| Crystal | Space group | Case | Theory | Remark | Result | experimental value |
|---|---|---|---|---|---|---|
| CoAu3 | Pm-3m | on the lattice of CoPt3 | r2SCAN+rVV10 | doubtful | magnetization M 0.49 μB/atom | - |
| BaMg2Cu3 | P4/mmm | - | r²SCAN | - | calculated band gap 0.00 eV | - |
| TaV3Pt4 | Pmm2 | - | PET-OMat-S (machine-learned potential) | without LO-TO splitting | ω_max(Γ) 279 cm⁻¹ | - |
| Ti4W5 | I4/mmm | - | r²SCAN | - | DOS near EF (about ±0.2 eV) 1.179 states/eV per atom | - |
| Ba2NiAs2 | I4/mmm | - | mTASK | - | magnetization M 0.40 μB/atom | - |
| Si5Ge4Sn | Imm2 | -2.4% uniaxial strain along [001] | PBEsol | - | energy relative to the unstrained structure 3.766 meV atom⁻¹; uniaxial stress σ (positive in tension) -2.144 GPa | - |
| Mg3ZnO4 | Pmmm | +2% biaxial strain in the (100) plane | PET-OMat-S+D3(BJ) (machine-learned potential) | - | energy relative to the unstrained structure 8.444 meV atom⁻¹; average of the two in-plane principal stresses (tension taken as positive) 6.934 GPa | - |
| Ru4CuPt3Al8 | I4/mmm | - | PET-OMat-S (machine-learned potential) | - | min. optical phonon freq. at Γ (imag. as negative) 86.49 cm⁻¹ | - |
| FeIr2 | P2_1/m | - | PET-OMat-S (machine-learned potential) | - | formation energy per atom -0.05 eV/atom | - |
| CoNi4Al5 | P3m1 | -2.4% biaxial strain in the (0001) plane | LDA | - | DOS near EF (about ±0.2 eV) 0.703 states/eV per atom; spin polarization near EF -18.63 %; highest spin moment of any atom 0.856 Bohr magnetons; energy relative to the unstrained structure 13.29 meV atom⁻¹; average of the two in-plane principal stresses (tension taken as positive) -7.614 GPa | - |
| PtIn3 | I4/mmm | - | PET-OMat-S (machine-learned potential) | - | cell volume per atom 21.9 Å³/atom | - |
| CaSnCl6 | P312 | - | WC | - | formation energy per atom -1.50 eV/atom | - |
| ICl3 | P-1 | - | rev-vdW-DF2 | - | directionally averaged hole effective mass (harmonic mean) 2.078 mₑ | - |
| C14H12O8S4 | P-1 | +0.5% uniaxial strain along [001] | r2SCAN+D3(BJ) | - | cell volume per atom 11.1 Å³/atom | unstrained C14H12O8S4 (P-1): volume 11.43 Å³/atom (100 K, diffraction) |
| Ag2SnSiTe4 | P1 | - | optPBE-vdW | doubtful: it includes the strain energy of another functional's geometry | formation energy per atom 0.00 eV/atom | - |
| LuAgO2 | P6_3/mmc | +1.12% shear strain between [0001] and [1-100] | r²SCAN | - | conduction-band effective mass 0.52 mₑ | - |
| Zr4NbCN4 | R3m | - | MACE-MPA-0 (machine-learned potential) | - | formation energy per atom -1.45 eV/atom | - |
| Ca5B3O9F | Cm | +4.5% shear strain between [100] and [010] | HSEsol | - | calculated band gap 5.86 eV | - |
| K2AgCl | Cmcm | - | MACE-MPA-0 (machine-learned potential) | - | formation energy per atom -0.99 eV/atom | - |
| HfTaF6 | Fm-3m | - | WC | doubtful: a missing or small moment may come from starting with too little spin, or none | min. optical phonon freq. at Γ (imag. as negative) 92.91 cm⁻¹ | - |
| cubic perovskite RbHgF3 | Pm-3m | - | HSE06 | - | calculated band gap 2.31 eV | - |
| BaTeSe2 | P4mm | - | r²SCAN | - | formation energy per atom -1.21 eV/atom | - |
| La4RuNi3 | Pmm2 | - | r²SCAN | doubtful: it relaxed to a cell whose proportions differ from the given one's by over 8% | Debye temperature (elastic) 152.2 K | - |
| NiMo2Si2 | C2/m | +2% uniaxial strain along [001] | r²SCAN | - | DOS near EF (about ±0.2 eV) 0.434 states/eV per atom; energy relative to the unstrained structure 3.167 meV atom⁻¹; uniaxial stress σ (positive in tension) 4.090 GPa | - |
| CaPtSb2 | P4/nmm | on the lattice of CaNiSb2 | r²SCAN | - | DOS near EF (about ±0.2 eV) 0.420 states/eV per atom | - |
| YRu3B2 | P6/mmm | - | HSE06 | - | DOS near EF (about ±0.2 eV) 0.517 states/eV per atom | - |
| Ca4Mg4Si3Ge | I4mm | +1% biaxial strain in the (001) plane | SOGGA11 | - | energy relative to the unstrained structure 1.034 meV atom⁻¹; average of the two in-plane principal stresses (tension taken as positive) 0.750 GPa | - |
| Th4N2Bi2SO | C222 | +1.5% biaxial strain in the (100) plane | M06-HF | - | calculated band gap 5.00 eV | - |
| Mn3Sn | P6_3/mmc | - | MACE-MPA-0 (machine-learned potential) | - | cell volume per atom 13.9 Å³/atom | - |
| HfSnSi2O8 | I-4m2 | - | PBEsol | - | unit-cell parameter a 6.541 angstrom; lattice parameter c 6.014 angstrom; ρ 6.213 g/cc; average nearest-neighbor distance ⟨dNN⟩ 1.713 angstrom | - |
| W2CoPt2Si4 | P3m1 | on the lattice of W2CoNi2Si4 | HSE06 | - | DOS near EF (about ±0.2 eV) 0.321 states/eV per atom | - |
| ZrScZn4 | P63mc | - | LDA | - | DOS near EF (about ±0.4 eV) 0.978 states/eV per atom | - |